{"formula": "triclinic C12H10ClIN2", "sg": "No. 2", "xc": "r2SCAN+rVV10", "volume [Å³/atom]": 11.4}
{"formula": "triclinic In4Sn4Bi3", "sg": "No. 2", "xc": "r2SCAN+rVV10", "volume [Å³/atom]": 28.3}
{"formula": "PbY2NpO8", "sg": "Cmmm", "xc": "r2SCAN meta-GGA", "volume [Å³/atom]": 14.5}
{"formula": "orthorhombic TlBaTaS4", "sg": "No. 62", "xc": "r2SCAN+rVV10", "volume [Å³/atom]": 28.6}
{"formula": "Sr2Ca6IrPd", "sg": "Fm-3m", "xc": "r2SCAN meta-GGA", "volume [Å³/atom]": 37.1}
{"formula": "orthorhombic ZrRhPdPt", "sg": "No. 47", "xc": "r2SCAN meta-GGA", "volume [Å³/atom]": 15.8}
{"formula": "vacancy-ordered double perovskite Cs2TeBr6", "xc": "r2SCAN+rVV10", "volume [Å³/atom]": 35.6, "measured": "volume = 35.71 Å³/atom (diffraction)"}
{"formula": "KNaCoBr4", "sg": "P21/m", "xc": "r2SCAN+U+rVV10", "volume [Å³/atom]": 29.9}
{"formula": "AgHg4F10", "sg": "C2/m", "xc": "r2SCAN meta-GGA", "volume [Å³/atom]": 14.1}
{"formula": "LiTlNpS3", "sg": "Cmcm", "xc": "r2SCAN meta-GGA", "volume [Å³/atom]": 24.5}
{"formula": "MnAl4", "sg": "Cm", "xc": "r2SCAN meta-GGA", "volume [Å³/atom]": 14.7}
{"formula": "tetragonal ordered Rb0.5K1.5O", "sg": "No. 115", "xc": "r2SCAN meta-GGA", "volume [Å³/atom]": 22.6}
{"formula": "Na3LiU2S6", "sg": "C2/m", "xc": "r2SCAN meta-GGA", "volume [Å³/atom]": 22.5}
{"formula": "Sc7Sn3", "sg": "Immm", "xc": "r2SCAN meta-GGA", "volume [Å³/atom]": 22.9}
{"formula": "orthorhombic NbMnSi", "sg": "No. 62", "xc": "r2SCAN meta-GGA", "volume [Å³/atom]": 14.1, "measured": "NbMnSi (P-62m): volume = 14.07 Å³/atom (diffraction)"}
{"formula": "monoclinic Tl3La2HoTe6", "sg": "No. 12", "xc": "r2SCAN+rVV10", "volume [Å³/atom]": 36.1}